DFT results

vdW-DF3-opt2 predicts that monoclinic AgCuSb2Te2S2 in No. 6 has a calculated bandgap of 0.6 eV.
r2SCAN predicts that orthorhombic perovskite strontium plumbate has a calculated bandgap of 1.0 eV. When it is measured, the band gap is 1.76 eV (optical).